Simulation summary

1. Zr$_{4}$NiCu (Cmmm): MACE-MPA-0 (machine-learned potential) Hill shear modulus 41.69 GPa, isotropic Young's modulus in the Voigt–Reuss–Hill (VRH) scheme 111.7 GPa, ν (Hill average) 0.339, longitudinal sound speed in the polycrystalline material 4.932 km s⁻¹, polycrystalline shear wave velocity 2.433 km s⁻¹, θ$_{D}$ from elastic constants 304.0 K
2. Ba2ZnPb (Fm-3m): DFT-PBEsol (remark: without LO-TO splitting) highest optical phonon frequency at Γ 87 cm-1
3. TaGeSi (C2/m): SCAN (remark: doubtful: it includes the strain energy of another functional's geometry) E$_{form}$ -0.25 eV/atom
4. Cu$_{4}$Ni (C2/m): DFT (r2SCAN) electrical resistivity at 300 K 2.3 micro-ohm cm [expt.: Cu0.8Ni0.2 (alloy, Fm-3m): resistivity 26 μΩ cm (295 K, as received)]
5. ordered ZnTe$_{0.5}$Se$_{0.5}$ (Cm): HSE12 effective mass of electrons 0.19 m_e
6. cadmium cyanamide (R$\bar{3}$m): MACE-MPA-0 (machine-learned potential) E$_{form}$ 1.81 eV/atom
7. gallium nitride: DD-RSH-CAM calculated band gap 3.74 eV [expt.: band gap 3.5 eV (bulk)]
8. SnGeSi (P3m1): hybrid DFT (HSE06) E$_{form}$ 0.10 eV/atom
9. Cu2ZnGeSe4 (I-4): hybrid DFT (HSE06) calculated band gap 1.05 eV [expt.: band gap 1.38 eV (powder, diffuse reflectance)]
10. ordered La$_{3}$Al$_{0.5}$In$_{0.5}$C (Fm$\bar{3}$m): OFR2 E$_{form}$ -0.39 eV/atom
11. Ga5P2As3 (I-4m2), on the lattice of In5P2As3: PET-OMat-S (machine-learned potential) minimum optical phonon frequency ω$_{min}$ at the Γ point (imaginary modes negative) 53.82 cm-1
12. MgSn$_{3}$O$_{4}$ (Amm2): r²SCAN+rVV10 effective mass of electrons 0.31 m_e
13. LaLuO3 (P3m1), at 3 GPa: PET-OMat-S (machine-learned potential) volume per atom 14.3 A^3/atom
14. CsGaTe$_{2}$ (P$\bar{1}$): hybrid DFT (HSE06) calculated band gap 2.22 eV
15. VNi2Ga (Fm-3m): DFT-PBEsol (remark: without LO-TO splitting) highest optical phonon frequency at Γ 225 cm-1
16. HfZr$_{2}$Cu (P4/mmm): r²SCAN+SOC near-Fermi-level density of states (DOS, window half-width ≈ 0.2 eV) 0.739 states/eV per atom, average Fermi velocity 2.784 10⁵ m/s
17. ZrFe$_{4}$Pd (F$\bar{4}$3m): PBEsol+SOC magnetic moment per atom 1.43 μ_B/atom
18. AgCuAl$_{2}$Te$_{4}$ (I$\bar{4}$), +3% (100) biaxial strain: PET-OMAD-S (machine-learned potential) total energy per atom referenced to zero strain 8.434 meV atom⁻¹, mean in-plane stress σ$_{∥}$ (positive = tensile) 1.560 GPa
19. ordered Cd$_{0.25}$Hg$_{0.5}$Zn$_{0.25}$S (Cm): DFT-PBEsol volume per atom 23.5 A^3/atom
20. ZrVIr (Imma): DFT-PBEsol electrical resistivity at 300 K 30.7 micro-ohm cm
21. Rb2PtSe2 (Immm), +3.6% biaxial strain in the (100) plane: DFT-PBEsol total energy per atom referenced to zero strain 11.85 meV atom⁻¹, mean in-plane stress σ$_{∥}$ (positive = tensile) 1.726 GPa
22. VBiO$_{5}$ (C2/c), +0.75% (001) biaxial strain: r²SCAN50+SOC calculated band gap 5.17 eV
23. Mg2OS (Pmmn): HISS volume per atom 13.7 A^3/atom
24. Ga3PBi2 (P3m1): SCAN calculated band gap 0.00 eV